DFT results

DFT (r2SCAN) predicts that tetragonal MnFeB (manganese iron boride) (space group P4/mbm, No. 127) has a formation energy from the elements of -0.23 eV/atom.
DFT (PBE) predicts that cubic ZnIn2S4 (space group Fd-3m) has a volume of 22.1 Å³/atom. Experimentally, it has a volume of 21.21 Å³/atom (diffraction).
DFT (PBE) predicts that tetragonal U₂SbTe (space group P4/mmm, No. 123) has a mass density of 11.44 g/cm³, an energy relative to competing phases of 89 meV/atom, a cohesive energy of 4.74 eV/atom and a N(E_F) of 2.28 per eV per atom.
DFT (r2SCAN) predicts that hexagonal Na₄Al₃Ti₃O₁₂Cl (space group P6₃, No. 173) has a volume of 18.8 Å³/atom.
DFT (r2SCAN) gives perovskite-type CdVO₃ a largest atomic magnetic moment of 0.84 μB and an absolute spin polarisation at the Fermi level of 100 %.
DFT (r2SCAN) predicts that KLi2F3 (space group Immm) has a net magnetic moment μ of 0.00 Bohr magnetons per atom.
r²SCAN+U+rVV10 predicts that triclinic Mn₆Ge₁₁O₂₈ (space group P-1, No. 2) has a calculated min. direct gap of 2.27 eV.
r²SCAN+rVV10 predicts that NaCaSb (space group P63/mmc) has a volume of 27.9 Å³/atom.